Simulation summary

| formula | symmetry | functional | result | experiment |
|---|---|---|---|---|
| Hf4FeP | P4/mcc | r²SCAN | volume 18 Å³ per atom | - |
| Cu3Si | I4/mmm | r²SCAN | elastic constant (C11) 219 GPa; elastic constant (C12) 137 GPa; elastic constant (C13) 134 GPa; elastic constant (C33) 230 GPa; elastic constant (C44) 87.2 GPa; elastic constant (C66) 89.9 GPa | - |
| La2RhSi3 | P6/mmm | r²SCAN | bulk modulus 100 GPa | - |
| ZnIn9Bi2 | P4/mmm | r²SCAN | unscreened plasma energy of free electrons 6.71 eV; least unscreened plasma energy over polarisations 4.06 eV; lowest plasmon 11.18 eV; plasmonic quality −ε1/ε2 at 633 nm 1.6; sunlight absorbed by an opaque piece 15 %; daylight through a 10 nm film 14 % | - |
| ScPd2Si | Cmcm | r²SCAN | elastic constant (C11) 182 GPa; elastic constant (C12) 141 GPa; elastic constant (C13) 120 GPa; elastic constant (C22) 223 GPa; elastic constant (C23) 70.4 GPa; elastic constant (C33) 300 GPa | - |
| double perovskite RuTmSr2O6 | - | r²SCAN | mean Bader basin volume (Sr) 16.3 Å³; mean Bader basin volume (Tm) 11.7 Å³; mean Bader basin volume (Ru) 9.7 Å³; mean Bader basin volume (O) 13.3 Å³ | - |
| monoclinic SiAs | - | GW (G0W0@r2SCAN) | calculated least direct gap 1.90 eV; quasiparticle weight at valence top 0.77; quasiparticle weight at conduction bottom 0.79; calculated band gap with spin-orbit coupling 1.75 eV; calculated least direct gap with spin-orbit coupling 1.89 eV | band gap 1.45 eV (powder, diffuse reflectance) |
| C11H13ClN2O | No. 2 | r2SCAN+rVV10 | quadrupole coupling size (Cl) 10.1 MHz; highest NQR line (Cl) 5.16 MHz | - |
| Sr2ScPuO6 (strontium scandium plutonium oxide) | No. 14 | r2SCAN shifted to the HSE06 gap | onset of direct absorption at 1 per μm 2.94 eV; calculated onset above band gap 0.09 eV; onset of direct absorption at 10 per μm 4.86 eV; direct absorption at 589 nm 0.00 per μm; efficiency of an ideal solar cell 0.5 μm thick by direct absorption 3.2 % | - |
| Ag7AlF12 (silver aluminum fluoride) | No. 2 | r²SCAN | energy above hull 18 meV/atom; cohesive energy 3.46 eV/atom; density 6.17 g/cm³ | - |
| Sc-Co-Ag compound Sc6Co2Ag | No. 71 | r²SCAN | net magnetic moment 0.0 μB per atom | - |
| TaOBrCl2 | C2/m | r2SCAN+rVV10 shifted to the HSE06 gap | refractive index at long wavelengths 2.10; electronic permittivity 4.41; refractive index at 589 nm 2.20; birefringence at long wavelengths 0.134; birefringence at 589 nm 0.179; Abbe number 15 | - |
| VO(AsO4) | P21/c | r²SCAN | elastic constant (C44) 31.8 GPa; elastic constant (C55) 52.7 GPa; elastic constant (C66) 24.7 GPa; elastic constant (C15) -13.5 GPa; elastic constant (C25) 0.5 GPa; elastic constant (C35) 12.9 GPa | - |
| CaCu7O12 (calcium copper oxide) | No. 204 | HSE | sizes of the largest moments within atomic spheres (Cu) 0.98 μB | - |
| AgFeCr2O8 (silver iron chromium oxide) | No. 164 | r2SCAN+U | volume 14 Å³ per atom | - |
| FrPd2S3 (francium palladium sulfide) | No. 166 | r2SCAN+rVV10 | electrons per atom (filled shells, Pd 4d) 8.8; band centre from the valence band top (filled shells, Pd 4d) -2.48 eV; electrons per atom (filled shells, S 3p) 4.6; band centre from the valence band top (filled shells, S 3p) -2.57 eV | - |
| La4BiTe3 (lanthanum bismuth telluride) | No. 139 | r2SCAN+rVV10 | shear modulus 28.3 GPa; Young's modulus 73.2 GPa; Poisson ratio 0.29; density 6.93 g/cm³; hydrostatic bulk modulus 58.8 GPa; universal anisotropy index 3.6 | - |
| C4H12CuN2O4 | P21/c | r2SCAN+rVV10 | electron density of states mass 6.4 m_e; effective density of conduction states at 300 K 4e+20 per cm³; distance to the next conduction band of its spin 0.00 eV; distance to the conduction bottom of the other spin 2.37 eV; hole mass 7.7 m_e; hole density of states mass 7.4 m_e | - |
| MnSrSbF | No. 129 | GW (G0W0@r2SCAN) | calculated band gap 1.6 eV | - |
| TlSbSeS | No. 2 | r2SCAN+rVV10 | electron density of states mass 1.0 m_e; effective density of conduction states at 300 K 2.7e+19 per cm³; distance to the next conduction band 0.35 eV; hole mass 0.53 m_e; hole density of states mass 0.57 m_e; effective density of valence states at 300 K 1.1e+19 per cm³ | - |
| KCuPuSe3 (potassium copper plutonium selenide) | No. 63 | r2SCAN+rVV10 | sizes of spin moments (with spin-orbit coupling, Pu) 4.06 μB | - |
| Ba-Sr-Au compound BaSr5Au4 | No. 12 | r²SCAN | states at the Fermi level 0.71 per eV per atom | - |
| Mg6NiFeO8 (magnesium nickel iron oxide) | No. 47 | r2SCAN+U | electrons per atom (filled shells, Ni 3d) 8.3; band centre from the valence band top (filled shells, Ni 3d) -3.85 eV; electrons per atom (filled shells, Fe 3d) 6.2; band centre from the valence band top (filled shells, Fe 3d) -3.42 eV; electrons per atom (filled shells, O 2p) 5.5; band centre from the valence band top (filled shells, O 2p) -4.12 eV | - |
| Ca3Ni6GaB2 | R-3m | r²SCAN | mean Bader charge (Ca) 1.29 e; mean Bader charge (Ni) -0.44 e; mean Bader charge (Ga) -0.56 e; mean Bader charge (B) -0.33 e | - |
| NiCuAs (nickel copper arsenide) | No. 129 | r²SCAN | volume 13 Å³ per atom | - |
| CsH2PO3 | P21/c | r²SCAN | mean Bader basin volume (Cs) 36.9 Å³; mean Bader basin volume (H) 6.5 Å³; mean Bader basin volume (P) 3.9 Å³; mean Bader basin volume (O) 19.3 Å³ | - |
| C20H24N2 | No. 2 | r2SCAN+rVV10 | bulk modulus 10 GPa | - |
| Sr-Pt-Zn compound SrPt2Zn9 | No. 141 | r²SCAN | resistivity times mean free path along worst axis 18.1 ×10⁻¹⁶ Ω m² | - |
| HfTiSnO6 (hafnium titanium tin oxide) | No. 102 | r²SCAN | electron density of states mass 1.5 m_e; effective density of conduction states at 300 K 4.7e+19 per cm³; distance to the next conduction band 0.59 eV; hole mass 1.9 m_e; hole density of states mass 1.8 m_e; effective density of valence states at 300 K 6.2e+19 per cm³ | - |
| Ca2CuGe (calcium copper germanide) | No. 11 | r²SCAN | elastic constant (C11) 65.0 GPa; elastic constant (C12) 23.9 GPa; elastic constant (C13) 24.0 GPa; elastic constant (C22) 115 GPa; elastic constant (C23) 24.7 GPa; elastic constant (C33) 63.7 GPa | - |
| HfTiAg2Ge4 | P4mm | r²SCAN | electrons per atom (filled shells, Ge 4s) 1.4; band centre from the Fermi level (filled shells, Ge 4s) -8.51 eV; electrons per atom (filled shells, Ge 4p) 2.9; band centre from the Fermi level (filled shells, Ge 4p) -3.22 eV | - |
| Ru-Zn compound RuZn3 | No. 139 | r²SCAN | wavelength (dip in reflectance) 460 nm; reflectance (dip in reflectance) 41 % | - |